Sc3HfZr2P6 (space group C2/m, monoclinic) by HSEsol -> computed VBM–CBM gap 0.00 eV
Lu3GaN (space group Pm-3m, cubic), with the lattice vectors of Sc3GaN by DFT (PBEsol) -> computed VBM–CBM gap 0.00 eV
Sc2AsTe (space group R3m) by PBEsol+SOC -> computed VBM–CBM gap 0.00 eV
VB4 (space group C2/m, monoclinic) by HSE06 hybrid DFT -> computed VBM–CBM gap 0.00 eV
zircon-type scandium vanadate, at 6 GPa by BLYP -> computed VBM–CBM gap 2.82 eV; vs observed: ScVO4 (I41/amd) at ambient pressure: optical gap = 3.49 eV (77 K, lowest band of the luminescence excitation spectrum)
Sn3S2Se4 (space group P-3m1, trigonal) by LDA (VWN) -> computed VBM–CBM gap 0.49 eV
tetragonal barium peroxide (space group I4/mmm, tetragonal), [001], [110] shear strain component = +1.5% by DFT (PBEsol) -> computed VBM–CBM gap 2.10 eV
B2PAs (space group P-4m2, tetragonal) by HSE06 hybrid DFT -> computed VBM–CBM gap 1.80 eV
Mg2HgO3 (space group I4/mmm, tetragonal) by HSE06 hybrid DFT (remark: doubtful) -> computed VBM–CBM gap 0.30 eV
IrPt3 (space group Pmmm, orthorhombic) by vdW-DF-C09 -> computed VBM–CBM gap 0.00 eV
SrGaP (space group P4/nmm, tetragonal) by r²SCAN+rVV10 -> computed VBM–CBM gap 0.00 eV
La3Zn2 (space group Immm) by LAK -> computed VBM–CBM gap 0.00 eV
CsClI6 (space group R-3m, rhombohedral) by HSE06 hybrid DFT -> computed VBM–CBM gap 1.75 eV
CuSc2CrO6 (space group C2/m, monoclinic) by HSE06 hybrid DFT (remark: doubtful) -> computed VBM–CBM gap 1.86 eV
Sr2SCl2 (space group P-3m1, trigonal) by PBE0 -> computed VBM–CBM gap 5.63 eV
Sn3GeS2Se6 (space group P3m1, trigonal), (0001) in-plane biaxial strain of +1.6% by rVV10 -> computed VBM–CBM gap 0.00 eV